Computed values

PBE predicts that CoFePd₃Ni₃ (P-4m2, no. 115) has a total magnetic moment per atom of 1.00 μB per atom.
r2SCAN predicts that GeSiO₄ (Imm2, no. 44) has a longest center-to-vertex distance in the Ge coordination polyhedron of 1.731 Å.
PBEsol predicts that K₂LuAgI₆ (Fm-3m, no. 225) has a unit-cell parameter a of 11.72 Å, a mass per unit volume of 4.631 g/cm^3 and a mean nearest-neighbour distance of 3.169 Å.
WC predicts that MnSe (R-3m) (-1% biaxial strain in the (0001) plane) (remark: doubtful: it includes the strain energy of another functional's geometry) has an E_strain of -3.150 meV per atom.
MACE-MPA-0+D3(BJ) (machine-learned potential) gives LuSi₂TaO₈ (I-4, no. 82) (remark: without LO-TO splitting) a highest Γ-point phonon frequency of 854 cm-1.
PBEsol predicts that In₂GaAlSb₄ (P-4m2, no. 115) (remark: without LO-TO splitting) has a highest Γ-point phonon frequency of 310 cm-1.
HSE06 gives bismuth oxysulfide (I4/mmm, no. 139) a calculated direct band gap of 2.273 eV.
PBEsol predicts that Ba8As4OH2 (I4/mmm) (+1% uniaxial strain along [001]) has a mean transverse normal strain of -0.192 %.
PET-OMat-S (machine-learned potential) predicts that HgMgSeTe (P4/mmm, no. 123) (remark: without LO-TO splitting) has a highest Γ-point phonon frequency of 171 cm-1.
PBEsol gives Cr₂Tl (I4/mmm, no. 139) (-3% biaxial strain in the (001) plane) (remark: without LO-TO splitting) a highest Γ-point phonon frequency of 367 cm-1.
PET-OMat-S (machine-learned potential) gives AuAgGa₆ (R-3m, no. 166) a volume per atom of 19.7 Å³/atom.
GFN1-xTB (tight binding) gives W₃MoSe₈ (Pmm2, no. 25) an electron effective mass m* of 0.68 m0.
PBEsol predicts that Pb₂ZrNbO₆ (I4mm, no. 107) has a density of states N(E) averaged over approximately EF ± 0.2 eV of 0.372 states/eV per atom.
vdW-DF2 predicts that KVTe2 (R3m) has a total magnetic moment per atom of 0.50 μB per atom.
Experimentally, SiO2 (α tridymite, C2/c) has a density of 2270 kg/m³. PBEsol predicts that silicon dioxide (Fddd, no. 70) has a unit-cell parameter a of 4.734 Å, a lattice parameter b of 9.486 Å, a c lattice constant of 14.79 Å, a mass per unit volume of 2.404 g/cm^3, a mean nearest-neighbour distance of 1.616 Å and a d_min(Si–any atom) of 1.611 Å.
r2SCAN gives RuCoSi₄ (R-3m, no. 166) (at 20 GPa) a volume per atom of 12.5 Å³/atom.
Measurements on unstrained NiFe (P4/mmm) find a volume of 11.49 Å³/atom (diffraction). MACE-MPA-0 (machine-learned potential) predicts that NiFe (R-3m, no. 166) (+0.8% biaxial strain in the (0001) plane) has a volume per atom of 11.6 Å³/atom.
As measured, TiO2 (P42/mnm) has a volume of 10.41 Å³/atom (diffraction). WC gives titania (P4₂/nmc, no. 137) a volume per atom of 9.7 Å³/atom.
PBE predicts that Sn₂SeTe (R-3m, no. 166) has a volume per atom of 30.7 Å³/atom.
r2SCAN gives lutetium oxychloride (P4/nmm, no. 129) (remark: doubtful: it relaxed to a cell whose proportions differ from the given one's by over 8%) a static dielectric constant of 17.9.
SevenNet-l3i5 (machine-learned potential) gives In₄HfZrSi₂O₁₄ (Cm, no. 8) a volume per atom of 14.1 Å³/atom.
PET-OMat-S (machine-learned potential) predicts that a two-dimensional crystal of Al₂SeS (+2% biaxial strain in its plane) has a lowest zone-center optical phonon frequency (negative if imaginary) of 40.83 cm-1.
rSCAN predicts that RbLiTe2 (P63/mmc) (at 1.5 GPa) has a volume per atom of 35.3 Å³/atom.
PET-OMAD-S (machine-learned potential) predicts that W₂MoSi₆ (C222, no. 21) (+3% biaxial strain in the (001) plane, other dimensions held) has an E_strain of 32.80 meV per atom and a mean in-plane stress σ∥ (positive = tensile) of 12.20 GPa.
SevenNet-0 (machine-learned potential) gives CaSrGe2O6 (P4/mmm) a formation energy of -2.22 eV/atom.
PBEsol predicts that a two-dimensional crystal of Sn₂ZnO₃ (+2% biaxial strain in its plane) has a CBM depth below vacuum of 2.94 eV.
LDA gives K₂O₆BrCl (R3m, no. 160) (+3.6% uniaxial strain along [1-100]) a harmonic mean of the directional hole effective masses of 2.454 m0.
In experiments on unstrained SrSe (Fm-3m), the zone-centre TO phonon is 141 cm⁻¹. MACE-MPA-0 (machine-learned potential) gives strontium selenide (Fm-3m, no. 225) (on the lattice of CaSe) (remark: without LO-TO splitting) a highest Γ-point phonon frequency of 168 cm-1.
SevenNet-l3i5 (machine-learned potential) gives PtNi3Si4 (Pmc21) (-1% uniaxial strain along [100]) a volume per atom of 12.8 Å³/atom.
r2SCAN gives NiZnV₂O₇ (C2, no. 5) a total magnetic moment per atom of 0.18 μB per atom.
LDA predicts that InNaS (P4/mmm, no. 123) has a C13 of -2.14 GPa, a C33 of 137.4 GPa, a C44 of 8.03 GPa, an isotropic Poisson ratio (VRH) of 0.254, a polycrystalline longitudinal sound velocity of 3.737 km s⁻¹ and a vt (polycrystal) of 2.147 km s⁻¹.
LDA gives MgZn₂O₃ (P3m1, no. 156) (+1.5% biaxial strain in the (10-10) plane, other dimensions held) an electron effective mass m* of 0.23 m0.